RbSn2AsBr2 (P-6m2, hexagonal) | PET-OMat-S (machine-learned potential) | volume per atom: 33.4 Å^3/atom
ordered In0.5Ga0.5As (P3m1, trigonal), +1.6% biaxial strain parallel to (0001) | DFT (PBEsol) | volume per atom: 26.0 Å^3/atom
TiTa4VC4 (C2/m, monoclinic) | DFT (PBEsol) | volume per atom: 11.9 Å^3/atom
LaPdCdCu (F-43m, cubic) | SevenNet-0 (machine-learned potential) | volume per atom: 21.2 Å^3/atom
ordered HgSe0.2Te0.8 (Cm, monoclinic) | RPBE | volume per atom: 37.0 Å^3/atom
La2NiZnS6 (R-3, rhombohedral), +3% biaxial strain parallel to (0001) | SevenNet-0 (machine-learned potential) | volume per atom: 20.4 Å^3/atom
ordered AgBr0.5I0.5 (R3m, rhombohedral) | GFN1-xTB (tight binding) | volume per atom: 33.9 Å^3/atom
NbNiSi (F-43m, cubic) | SevenNet-0 (machine-learned potential) | volume per atom: 15.1 Å^3/atom
rock-salt titanium nitride (Fm-3m, cubic) | WC | volume per atom: 9.3 Å^3/atom [observed: volume = 9.51 Å³/atom (diffraction)]
ordered Sc0.5In0.25Al0.25N (Cmmm, orthorhombic) | r2SCAN+rVV10 | volume per atom: 10.9 Å^3/atom
3C-silicon carbide (F-43m, cubic), under uniaxial strain of -0.75% in the [110] direction | DFT (PBE) | volume per atom: 10.5 Å^3/atom [observed: unstrained SiC (F-43m): volume = 10.35 Å³/atom (diffraction)]
CdZnSSe (P3m1) | Stillinger-Weber (force field) | volume per atom: 23.8 Å^3/atom
In3Cu5O4 (C2/m, monoclinic) | MACE-MPA-0 (machine-learned potential) | volume per atom: 16.7 Å^3/atom
ordered MoS0.5Se0.5Te (P3m1, trigonal) | rev-vdW-DF2 | volume per atom: 22.1 Å^3/atom
ordered Sb2Se1.5Te1.5 (C2/m, monoclinic) | r2SCAN+D3(BJ)-ATM+SOC | volume per atom: 30.5 Å^3/atom
FeCuCdAl (P4mm, tetragonal), pressurized to 8 GPa | DFT (PBE) | volume per atom: 13.7 Å^3/atom
FeB-type titanium monosilicide (Pnma, orthorhombic) | PET-OMat-S (machine-learned potential) | volume per atom: 14.9 Å^3/atom
WC-type hafnium nitride, pressurized to 5 GPa | DFT (PBEsol) | volume per atom: 11.4 Å^3/atom [observed: HfN (Fm-3m) at ambient pressure: volume = 11.53 Å³/atom (diffraction)]
AgInClBr (Amm2, orthorhombic) | optB88-vdW | volume per atom: 27.6 Å^3/atom
TaNb2C3 (Immm, orthorhombic) | MACE-MPA-0 (machine-learned potential) | volume per atom: 11.4 Å^3/atom
SbFeO3 (P4mm, tetragonal) | DFT (PBEsol) (remark: not the ground state) | volume per atom: 12.8 Å^3/atom
Sn5Ge (F222, orthorhombic), -3% biaxial strain parallel to (001) | DFT (PBEsol) | volume per atom: 24.6 Å^3/atom
TiNiSi4 (Amm2, orthorhombic), pressurized to 4 GPa | r2SCAN meta-GGA | volume per atom: 12.8 Å^3/atom
ordered Ge2.5Si0.5N4 (F-43m, cubic), -3% biaxial strain parallel to (001) | DFT (PBEsol) | volume per atom: 9.3 Å^3/atom